Calculated properties

formula & symmetry & experiment & method & volume [Å³/atom] \\
\hline
LiPb2InI6 & R3 & - & r2SCAN+rVV10 & 40.4 \\
Ru$_{3}$PuC & Pm$\bar{3}$m & - & DFT-r2SCAN & 14.3 \\
LuAgRb$_{2}$F$_{6}$ & Fm$\bar{3}$m & - & DFT-r2SCAN & 18.4 \\
B2 MnV & - & volume 12.19 Å³/atom (diffraction) & DFT-r2SCAN & 13.2 \\
Sc2CrC2 & C2/m & - & DFT-r2SCAN & 13.6 \\
Ga$_{2}$AuIrCa & P4/nmm & - & DFT-r2SCAN & 19.3 \\
Au$_{3}$KTe$_{2}$ & P$\bar{3}$m1 & - & r2SCAN+rVV10 & 31.2 \\
Ba$_{2}$NaO & Cmme & - & r2SCAN+rVV10 & 44.4 \\
HfCuRbTe$_{3}$ & P2$_{1}$/m & - & r2SCAN+rVV10 & 31.1 \\
Ba$_{2}$FeHP$_{4}$O$_{14}$ & P1 & - & r2SCAN+U & 12.8 \\
Rh$_{5}$BaAs$_{2}$ & Immm & - & DFT-r2SCAN & 17.4 \\
CaCeB$_{2}$O$_{6}$ & R$\bar{3}$ & - & DFT-r2SCAN & 12.3 \\
V3MoO6 & R3 & - & r2SCAN+U & 10.6 \\
Al$_{3}$AgLa$_{2}$ & Cm & - & DFT-r2SCAN & 24.0 \\
Ni$_{16}$Ti$_{7}$Sc$_{6}$ & Fm$\bar{3}$m & - & DFT-r2SCAN & 14.2 \\
BiGa$_{6}$In$_{12}$ & P$\bar{1}$ & - & DFT-r2SCAN & 25.3 \\
RhPt3Sb4 & P2/m & - & DFT-r2SCAN & 20.4 \\
AlCdAgF$_{6}$ & P$\bar{3}$1c & - & DFT-r2SCAN & 13.8 \\
Ti3Ni4Ga & P4/mmm & - & DFT-r2SCAN & 13.0 \\
cubic double perovskite Sr2MgTeO6 & Fm-3m & - & DFT-r2SCAN & 12.4 \\
Bi$_{2}$RhHo$_{6}$ & P$\bar{6}$2m & - & r2SCAN+rVV10 & 27.0 \\
YbNaP$_{2}$S$_{6}$ & P$\bar{1}$ & - & r2SCAN+rVV10 & 23.1 \\
Pt$_{8}$WV$_{2}$ & C2/m & - & DFT-r2SCAN & 14.9 \\
CuPt$_{9}$Rh$_{2}$ & P4/mmm & - & DFT-r2SCAN & 14.8 \\
ZnPd$_{7}$Ca$_{2}$P$_{3}$ & I$\bar{4}$m2 & - & DFT-r2SCAN & 16.7 \\
K2Nb3O5Cl7 & C2/c & - & DFT-r2SCAN & 22.6 \\
Rb2CeSc2S6 & C2/m & - & r2SCAN+rVV10 & 27.2 \\
PdRhSi$_{2}$ & Pmc2$_{1}$ & - & DFT-r2SCAN & 14.2 \\
Ta2Nb2C3 & C2/m & - & DFT-r2SCAN & 12.5 \\
CuGe$_{2}$SiAs$_{4}$ & Fmm2 & - & DFT-r2SCAN & 22.1 \\
Mn2H2I7 & P1 & - & r2SCAN+U+rVV10 & 32.3 \\
SnCoY & Pnma & - & DFT-r2SCAN & 21.1 \\